DFT results

When Au2Ti (No. 139) (-1.2% biaxial strain in the (100) plane) is calculated with mBEEF, the density of states within about 0.2 eV of the Fermi level is 0.462 states/eV per atom, the mean Fermi velocity is 3.010 10⁵ m/s, the spin polarisation near the Fermi level is 45.98 % and the largest spin moment on one atom is 0.419 μB.
When CuAuAl4 (No. 97) is calculated with SOGGA11 (remark: doubtful), the density of states within about 0.2 eV of the Fermi level is 0.377 states/eV per atom.
We ran LDA (VWN) on ScNb2Mg (P4/mmm) (remark: doubtful: the average over energy may be far from the value at the Fermi level itself, and can even change the other way) and found that its density of states within about 0.2 eV of the Fermi level is 1.130 states/eV per atom.
We ran GGA-PBEsol on cubic barium ruthenate (remark: doubtful) and found that its density of states within about 0.2 eV of the Fermi level is 0.714 states/eV per atom and its largest spin moment on one atom is 0.745 μB.
When scandium(III) telluride (Sc2Te3) (No. 15) (at 4 GPa) is calculated with WC, the density of states within about 0.2 eV of the Fermi level is 0.095 states/eV per atom.
When PtV (No. 123) (+1% biaxial strain in the (001) plane) is calculated with LDA (VWN), the density of states within about 0.2 eV of the Fermi level is 0.768 states/eV per atom and the mean Fermi velocity is 4.172 10⁵ m/s.
We ran HSE on PbAgF6 (No. 2) and found that its density of states within about 0.2 eV of the Fermi level is 0.304 states/eV per atom.
When In4BAs3Sb2 (R3m) is calculated with HSE, the density of states within about 0.2 eV of the Fermi level is 0.064 states/eV per atom.
We ran r2SCAN+D3(BJ) on ordered LaAl1.5Ga0.5 (No. 25) (remark: doubtful) and found that its density of states within about 0.2 eV of the Fermi level is 0.557 states/eV per atom.
We ran DFT-LDA on SnInSb (No. 186) (-1.2% uniaxial strain along [0001]) (remark: doubtful) and found that its density of states within about 0.2 eV of the Fermi level is 0.403 states/eV per atom.
When Mo6PtIr (Pm-3) is calculated with HSE, the density of states within about 0.2 eV of the Fermi level is 0.896 states/eV per atom.
We ran SG4 on ordered WGe0.5Si1.5 (No. 5) and found that its density of states within about 0.2 eV of the Fermi level is 0.357 states/eV per atom.
We ran AM05 on ordered La3As1.5P0.5 (No. 8) (+1% uniaxial strain along [100]) and found that its density of states within about 0.2 eV of the Fermi level is 0.879 states/eV per atom.
We ran HSE on InAgRbF6 (No. 5) (remark: doubtful: the average over energy may be far from the value at the Fermi level itself, and can even change the other way) and found that its density of states within about 0.2 eV of the Fermi level is 0.604 states/eV per atom.
We ran HSE on MnSb2 (I4/mcm) and found that its density of states within about 0.2 eV of the Fermi level is 0.370 states/eV per atom and its largest spin moment on one atom is 4.333 μB. Experiment gives MnSb2 (Pnnm) an ordered moment of 2.7 μB (for Mn, 4 K, powder neutron diffraction).
We ran GGA-PBEsol on GaAlNAs (P2221) (+2% biaxial strain in the (010) plane, other dimensions held) (remark: doubtful: the average over energy may be far from the value at the Fermi level itself, and can even change the other way) and found that its density of states within about 0.2 eV of the Fermi level is 0.184 states/eV per atom.